First-principles data

1. AsGa3N2 in I-4m2, biaxial ε_∥ = -3%, (100) plane: GGA-PBE c 14.31 Å, calculated density 5.935 g/cm³, ⟨d_NN⟩ 2.061 Å, shortest Ga nearest-neighbour distance 1.979 Å, maximum first-shell bond length around gallium 2.046 Å, ε_⊥ (normal to the (100) plane) 2.291 %
2. Al3AsGaP3 in R3m, uniaxial [0001] strain of +1.2%: DFT-LDA volume per atom 20.7 Å3/atom
3. Al2NP in R3m, +3% biaxial strain in the (0001) plane: DFT-LDA min. optical phonon freq. at Γ (imag. as negative) 151.2 cm⁻¹
4. Al2LaO6Y in P4/mmm: GGA-PBE volume per atom 10.7 Å3/atom
5. O8SiSn3 in C2/m, (001) biaxial strain, ε_∥ = +1%, ε_⊥ = 0: GGA-PBEsol directionally averaged hole effective mass (harmonic mean) 1.487 m0, E_strained − E_unstrained 2.945 meV/atom, average in-plane stress (tensile positive) 4.728 GPa
6. c-boron phosphide, biaxial ε_∥ = +0.75%, (001) plane: PET-OMat-S (machine-learned potential) volume per atom 11.9 Å3/atom [experiment: unstrained BP (F-43m): volume 11.68 Å³/atom (diffraction)]
7. wurtzite boron nitride, uniaxial [11-20] strain of -2.4%: GLLB-SC theoretical band gap 7.47 eV [experiment: unstrained BN (hexagonal, P63/mmc): band gap 5.95 eV (single crystal, direct)]
8. Fe12HgMg16 in Cm: GGA-PBE a 9.853 Å, b lattice parameter 13.88 Å, c 8.522 Å, cell angle beta (conventional cell) 124.8 deg
9. spinel cadmium indate, biaxial ε_∥ = +1.6%, (001) plane: GLLB-SC theoretical band gap 2.51 eV
10. C40 chromium disilicide: DFT-LDA volume per atom 11.4 Å3/atom [experiment: volume 12.02 Å³/atom (diffraction)]
11. GeMg2O4Sn in Cm, uniaxial [100] strain of -1%: rev-vdW-DF2 volume per atom 13.0 Å3/atom
12. BaPd2Bi2 in P4/mmm: GGA-PBEsol ΔE_f -0.50 eV per atom
13. Mg2O8SiSn2 in C2/m: TPSS (remark: doubtful: it includes the strain energy of another functional's geometry) ΔE_f -2.15 eV per atom
14. O4SiSn in F-43m: AM05 (remark: without LO-TO splitting) maximum zone-center phonon frequency (no LO-TO splitting) 1053 cm⁻¹
15. infinite-layer CaCuO2: GGA-PBEsol a 3.821 Å, c 3.142 Å, calculated density 4.909 g/cm³, ⟨d_NN⟩ 2.051 Å [experiment: a = 3.85, c = 3.16 Å (tetragonal)]
16. Ga2InO6Sc in R3: GGA-PBEsol theoretical band gap 2.77 eV
17. BaHf2O6Sr in Amm2: GGA-PBEsol (remark: doubtful) directionally averaged hole effective mass (harmonic mean) 1.266 m0
18. Ga3Al2As4Bi in R3m: PET-OMat-S (machine-learned potential) (remark: without LO-TO splitting) maximum zone-center phonon frequency (no LO-TO splitting) 340 cm⁻¹
19. Ni3Pd in Pm-3m, in the unit cell of PdPt3: GGA-PBEsol (remark: doubtful) mean carrier speed at the Fermi energy 1.842 10⁵ m/s
20. CrHf4N5 in I4/m: MACE-MPA-0 (machine-learned potential) min. optical phonon freq. at Γ (imag. as negative) 89.81 cm⁻¹
21. AlGaO3 in Cm, biaxial ε_∥ = -2.4%, (100) plane: MACE-MPA-0 (machine-learned potential) E_strained − E_unstrained 10.18 meV/atom, average in-plane stress (tensile positive) -6.764 GPa
22. CdF4Zn, sheet: PBEsol+D3(BJ) in-plane ⟨Y_2D⟩ 46.13 N/m
23. Zn2AgBiO4 in Pmc21, +1.5% biaxial strain in the (001) plane: PET-OMAD-S (machine-learned potential) volume per atom 13.7 Å3/atom
24. AgCuIn2Se2S2 in P-4, -0.8% biaxial strain in the (100) plane: r²SCAN theoretical direct gap E_g,dir 0.195 eV